We ran r2SCAN on trigonal Al1 As1 In1 P1 (P3m1, trigonal) and found that its stiffness matrix element C13 is 36.23 GPa, its stiffness matrix element C33 is 151.4 GPa, its stiffness matrix element C44 is 30.76 GPa, its ν$_H$ is 0.276, its empirically estimated Vickers hardness is 5.657 GPa and its polycrystalline longitudinal sound velocity is 5.343 km s⁻¹.
We ran HSE06+D3 on rhombohedral C4 Cl3 Co1 O4 Si1 (R3, rhombohedral) (at 4.5 GPa) and found that its electron band mass is 3.55 m_0.
We ran SevenNet-0 (machine-learned potential) on cubic Cd6 O8 Ti1 (Fm$\bar{3}$m, cubic) and found that its bulk elastic modulus is 125 GPa.
We ran vdW-DF3-opt1 on trigonal barium disilicide (-1.6% uniaxial strain along [11-20]) and found that its calculated VBM–CBM gap is 0.00 eV. In the lab, unstrained BaSi2 (orthorhombic) shows a band gap of 1.3 eV (polycrystal, resistivity vs temperature).
When orthorhombic Co1 La2 O4 (Cmce, orthorhombic) is calculated with MACE-MPA-0 (machine-learned potential), the cell volume per atom is 14.0 Å3/atom. Measurements on Co1 La2 O4 (Cmce) find a volume of 13.50 Å³/atom (diffraction).
When H6MnO3F3 (R3m) is calculated with r2SCAN, the electronic density of states near the Fermi level (within about 0.4 eV) is 0.177 states/eV per atom, the spin polarization near E$_F$ is 100 % and the highest spin moment of any atom is 3.776 Bohr magnetons.
When monoclinic Ag1 O8 S2 Sc1 (C2/m, monoclinic) is calculated with r2SCAN (remark: doubtful), the m$_h$* (harmonic average over directions) is 2.960 m_0.
We ran LDA on monoclinic Cu1 I4 In1 (C2/m, monoclinic) and found that its E$_{form}$ is -0.66 eV atom⁻¹.
We ran EV93 on orthorhombic Fe1 Mn2 Pd6 (Fmmm, orthorhombic) (remark: not the ground state) and found that its electronic density of states near the Fermi level (within about 0.2 eV) is 0.673 states/eV per atom, its spin polarization near E$_F$ is -45.91 % and its highest spin moment of any atom is 3.801 Bohr magnetons.
When orthorhombic O6 Si2 Sn1 (C222, orthorhombic) is calculated with MACE-MPA-0 (machine-learned potential), the E$_{form}$ is -2.45 eV atom⁻¹.
When orthorhombic Al1 Cu2 Fe4 Hf4 In3 Rh2 (Fmm2, orthorhombic) (-0.5% biaxial strain in the (001) plane) is calculated with PBEsol+DMFT, the maximum long-time d-shell magnetic moment in the paramagnetic phase is 0.845 Bohr magnetons, the instantaneous d-shell moment (maximum over sites) is 1.846 Bohr magnetons and the QP mass enhancement is 1.903.
When monoclinic As1 S2 (C2/m, monoclinic) (-1% uniaxial strain along [010]) is calculated with rev-vdW-DF2, the electron band mass is 0.45 m_0.
We ran HSE06 on InSbS2 (R3m) (+0.75% biaxial strain in the (0001) plane) and found that its calculated minimum direct energy gap is 0.858 eV and its m$_h$* (harmonic average over directions) is 0.476 m_0.
When rhombohedral Cd1 F6 Mo1 (R$\bar{3}$, rhombohedral) (on the lattice of ZnMoF6) is calculated with PBEsol, the magnetization M is 0.25 μ_B/atom.
We ran HSE06 on Mg2SiS4 (P-3m1) (+2% uniaxial strain along [11-20]) and found that its calculated VBM–CBM gap is 3.31 eV.
When tetragonal Co1 Ni5 Pt2 (I4/mmm, tetragonal) (+1.5% uniaxial strain along [001]) is calculated with LDA, the magnetization M is 0.66 μ_B/atom.
We ran GW (G0W0@HSE06) on tetragonal carbon diselenide (CSe$_2$) (P4$_2$/mnm, tetragonal) and found that its calculated VBM–CBM gap is 4.53 eV.
When Ru5Co3PtNi (P4mm) is calculated with r2SCAN (remark: doubtful: it includes the strain energy of another functional's geometry), the E$_{form}$ is 0.21 eV atom⁻¹.
We ran r²SCAN+D3(BJ) on monoclinic Mo1 Nb1 S1 Se5 W1 (Cm, monoclinic) (+1.2% biaxial strain in the (001) plane) and found that its cell volume per atom is 20.8 Å3/atom.
When triclinic magnesium pyrovanadate is calculated with PET-OMAD-S (machine-learned potential), the cell volume per atom is 12.1 Å3/atom. As measured, it has a volume of 12.13 Å³/atom (diffraction).
When trigonal Ag2 Cu1 In1 (P3m1, trigonal) (at 16 GPa) is calculated with LDA (remark: doubtful), the electronic density of states near the Fermi level (within about 0.2 eV) is 0.252 states/eV per atom and the average Fermi velocity is 10.82 10⁵ m/s.
We ran HSE06 on CuAl2 (I4/mmm) and found that its E$_{form}$ is -0.09 eV atom⁻¹. Experiment gives CuAl2 (I4/mcm) a formation enthalpy of -9.75 kcal/mol (298 K).
When cubic Co1 Cr1 Mn2 (Fm$\bar{3}$m, cubic) (+2.4% biaxial strain in the (110) plane) is calculated with LDA (remark: doubtful), the magnetization M is 1.18 μ_B/atom.
When orthorhombic Ag4 Mg1 Ti1 (Cmmm, orthorhombic) is calculated with r2SCAN, the crystal density is 8.147 g/cm^3, the nearest-neighbor distance averaged over all atoms is 2.808 angstrom, the unit-cell parameter a is 4.806 angstrom, the lattice parameter b is 8.849 angstrom, the c-axis lattice parameter is 4.827 angstrom and the average distance from the Ag site to its 10 nearest neighbors is 2.852 angstrom.
We ran r2SCAN on tetragonal Sb1 V2 (I4/mmm, tetragonal) and found that its crystal density is 7.899 g/cm^3, its nearest-neighbor distance averaged over all atoms is 2.675 angstrom, its unit-cell parameter a is 3.319 angstrom, its c-axis lattice parameter is 8.536 angstrom and its average distance from the Sb site to its 10 nearest neighbors is 2.788 angstrom.
When cubic potassium hexabromotellurate (-3% uniaxial strain along [001], other dimensions held) is calculated with r2SCAN, the calculated minimum direct energy gap is 2.342 eV.
We ran PBEsol on cubic Co1 Fe2 Si1 (Fm$\bar{3}$m, cubic) and found that its highest spin moment of any atom is 1.667 Bohr magnetons.
We ran HSE06 on TeO2 (Ima2) and found that its calculated VBM–CBM gap is 4.00 eV. In experiments on TeO2 (α, P41212), the optical gap is 3.75 eV.
When PdNiInSn (P4mm) is calculated with HSE06, the electronic density of states near the Fermi level (within about 0.2 eV) is 0.267 states/eV per atom and the average Fermi velocity is 9.033 10⁵ m/s.
When trigonal Cl6 Cr1 (P$\bar{3}$1m, trigonal) is calculated with mTASK, the magnetization M is 0.00 μ_B/atom.
When rhombohedral Bi1 Br6 In1 Na2 (R3, rhombohedral) is calculated with LDA (remark: doubtful), the m$_h$* (harmonic average over directions) is 2.034 m_0.
We ran LDA on rhombohedral Cu1 P1 Se1 Te1 (R3m, rhombohedral) (remark: doubtful: it includes the strain energy of another functional's geometry) and found that its E$_{form}$ is 0.18 eV atom⁻¹.